DFT (PBEsol) predicts that the neutral Zn_{Hg} defect in orthorhombic HgZn3Se2Te2 (Pmm2, orthorhombic) (32-atom simulation cell, with respect to the elemental phases) has a defect formation energy of -0.73 eV. DFT (PBE) predicts that the monoclinic Cd3HgS2Se2(010) surface (Cm, monoclinic) (6.5 Å slab) has a mean distance to the nearest neighbour of 2.554 Å, a distance between the film's outermost nuclei of 4.775 Å and a shortest distance between two atoms of 2.476 Å. PBEsol+D3(BJ) gives the indium monophosphide(110) surface (4.2 Å slab) an ionization potential of 5.43 eV. As measured, it has an ionisation energy of 5.69 eV (zincblende, (110) face, 300 K, photoemission). PBE0@PBE predicts that HfSnO4 (P21/c) has a calculated band gap of 5.14 eV. DFT (PBEsol) predicts that the (11-20) surface of wurtzite InSb (P63mc) (6.9 Å film) has a surface energy of 0.41 J/m². DFT (PBE) predicts that the (110) surface of Rb2ClBr (P4/mmm) (8.7 Å film) has an ionization potential of 5.34 eV. revPBE predicts that the neutral V_{Si} defect (site 3 of 3) in rhombohedral SnSi5C6 (R3, rhombohedral) (supercell size: 24 atoms) (remark: doubtful: the moment doesn't fit the electron count, so bands are partly filled on this k-mesh) has a net spin moment of the cell of 1.609 μB and a largest spin moment on one atom of 0.556 μB. DFT (PBE) predicts that the (110) surface of Cr (Im-3m) (16.1 Å film) (remark: doubtful) has a calculated band gap of 0.00 eV. When bulk Cr (Im-3m) is measured, the band gap is 0 eV (a metal, no gap). DFT (PBE) gives orthorhombic In2AlGaP3As (Pmm2, orthorhombic) a density of 4.241 g/cm³, a mean distance to the nearest neighbour of 2.459 Å, a lattice constant a of 4.089 Å, a lattice constant b of 8.155 Å, a lattice constant c of 5.802 Å and a mean distance from Al to its 4 nearest neighbours of 2.443 Å. DFT (PBE) predicts that the neutral V_{Sc} defect (site 1 of 2) in monoclinic ordered Sc0.75Al0.25N (C2/m, monoclinic) (supercell size: 32 atoms) has a mean outward shift of the defect site's first shell of neighbours of 0.117 Å and a largest shift of a host atom of 0.134 Å. DFT (PBE) predicts that the (11-20) surface of PtCuAl3 (P3m1) (8.5 Å film) has a calculated band gap of 0.00 eV. DFT-LDA predicts that Ti5VN6 (C2/m) (remark: doubtful: it includes the strain energy of another functional's geometry) has an energy of formation of -2.03 eV per atom. DFT (PBE) gives the neutral V_{Ta} defect in tetragonal TaTiCN (P4/mmm, tetragonal) (32-atom simulation cell, with respect to the elemental phases) a defect formation energy of 2.48 eV. r2SCAN meta-GGA gives the rhombohedral carborundum(11-20) surface (R3m, rhombohedral) (7.7 Å slab) a work function of 4.95 eV. Measurements on SiC (phase not stated) find a work function of 3.5 eV (thermionic emission). PET-OMAD-S (machine-learned potential) gives the orthorhombic ordered W0.5Mo0.5N(100) surface (Pmm2, orthorhombic) (10.0 Å slab) a surface energy of 1.97 J/m². PW91 predicts that the (11-20) surface of Hg2PBr (R3m) (6.5 Å film) (remark: doubtful: it includes the strain energy of another functional's geometry) has a surface energy of 0.05 J/m². PBE+D3(BJ) predicts that the neutral V_{Se} defect (site 2 of 3) in trigonal WMoSe3Te (P3m1, trigonal) (supercell size: 24 atoms) has a mean outward shift of the defect site's first shell of neighbours of -0.077 Å and a largest shift of a host atom of 0.095 Å. vdW-DF gives a two-dimensional (2D) nanosheet of monoclinic TiSnS4 (P2/m, monoclinic) (thickness 1 layer) a cleavage energy of 0.32 J/m². DFT (PBE) predicts that the neutral O_{i} defect in rhombohedral VNbC2 (R-3m, rhombohedral) (supercell size: 28 atoms) has a density of states within about 0.4 eV of the Fermi level of 0.423 states/eV per atom. r2SCAN meta-GGA predicts that the (110) surface of rock-salt HfN (Fm-3m) (11.3 Å film) has a work function of 3.67 eV. In the lab, HfN (Fm-3m) shows a work function of 3.7 eV. SevenNet-l3i5 (machine-learned potential) gives the (11-20) surface of GaAlAs2 (P3m1) (8.0 Å film) a surface energy of 0.57 J/m². PW91 gives the (100) surface of In2GaP3 (Imm2) (8.0 Å film) an electron affinity of 4.00 eV. DFT (PBEsol) gives the neutral N_{i} defect in trigonal In2NP (P3m1, trigonal) (supercell size: 36 atoms) a largest shift of a host atom of 0.543 Å. r2SCAN meta-GGA gives the Pd_{Ti} defect in rutile titanium(IV) oxide (12.5% Pd doping) a lattice constant a of 4.601 Å, a lattice constant c of 2.975 Å, a mean distance from the doped site to its 6 nearest neighbours of 1.996 Å and a change in volume per atom of 0.429 %.